DFT results

With DFT (PBEsol), we obtain for Fe7Rh in Im-3m a density of states within about 0.4 eV of the Fermi level of 0.873 states/eV per atom, a spin polarisation near the Fermi level of 18.40 % and a largest spin moment on one atom of 2.535 μB.

Calculations on O substituting for N (site 1 of 2) in In4N2PAs in P1 (1 in 8) with hybrid DFT (HSE06) yield a density of states within about 0.4 eV of the Fermi level of 0.065 states/eV per atom.

Calculations on neutral Pd(Mg) in MgScPd₆ in P4/mmm, no. 123 (supercell of 32 atoms) with DFT (r2SCAN) yield a density of states within about 0.4 eV of the Fermi level of 0.801 states/eV per atom.

With DFT (r2SCAN), we obtain for Cu(Ru) in SrRu₂P₂ in I4/mmm, no. 139 (sublattice concentration 1/10) a density of states within about 0.4 eV of the Fermi level of 0.346 states/eV per atom.

Calculations on NbMoCoAl₉ in P312, no. 149 with DFT (r2SCAN) yield a density of states within about 0.4 eV of the Fermi level of 0.586 states/eV per atom.

With DFT (r2SCAN), we obtain for Sc₅Co₂In₄ in Pbam, no. 55 a density of states within about 0.4 eV of the Fermi level of 0.594 states/eV per atom.

With OFR2, we obtain for Au(Ag) in Zr₅AgSn₃ in P6₃/mcm, no. 193 (sublattice concentration 1/4) a density of states within about 0.4 eV of the Fermi level of 0.750 states/eV per atom.

Calculations on Sb substituting for Ge in MgPt7Ge2Bi2 in Fmmm (1 in 4) with DFT (r2SCAN) yield a density of states within about 0.4 eV of the Fermi level of 0.486 states/eV per atom.

Calculations on WNi₂Si₃ in Pmc2₁, no. 26 with DFT (r2SCAN) yield a density of states within about 0.4 eV of the Fermi level of 0.234 states/eV per atom.

With DFT (r2SCAN), we obtain for neutral V(Pd) in MgLa₂Pd₂ in P4/mbm, no. 127 (supercell of 30 atoms) a density of states within about 0.4 eV of the Fermi level of 0.705 states/eV per atom.

In experiments on MnRu2Sb (Fm-3m), the ordered moment is 4.4 μB (for Mn, neutron diffraction). Calculations on MnRu₂Sb in Fm3̄m, no. 225 with SCAN yield a density of states within about 0.4 eV of the Fermi level of 0.518 states/eV per atom, a spin polarisation near the Fermi level of 89.08 % and a largest spin moment on one atom of 3.648 μB.

With DFT (r2SCAN), we obtain for Ta(Nb) (site 2 of 4) in NbGeC₂ in P3m1, no. 156 (25% Ta doping) a density of states within about 0.4 eV of the Fermi level of 0.291 states/eV per atom.

With DFT (PBEsol), we obtain for YRhZn in P31m, no. 157 a density of states within about 0.4 eV of the Fermi level of 0.513 states/eV per atom.

With r2SCAN+rVV10, we obtain for neutral V(Ga) (next to 5 Ga, 2 La and 5 Zn) in LaZn₅Ga₇ in C2, no. 5 (supercell of 26 atoms) a density of states within about 0.4 eV of the Fermi level of 0.320 states/eV per atom.

With hybrid DFT (HSE06), we obtain for In(Sn) (site 1 of 2) in YRu₄Sn₆ in I4̄2m, no. 121 (sublattice concentration 1/18) a density of states within about 0.4 eV of the Fermi level of 0.504 states/eV per atom.

With rev-vdW-DF2, we obtain for W(Ta) (site 2 of 3) in 4Ha-tantalum diselenide (sublattice concentration 1/16) (remark: doubtful: the cells may differ in a second way, such as a distortion that only some of them made, so their differences needn't come from the stated change) a density of states within about 0.4 eV of the Fermi level of 0.643 states/eV per atom.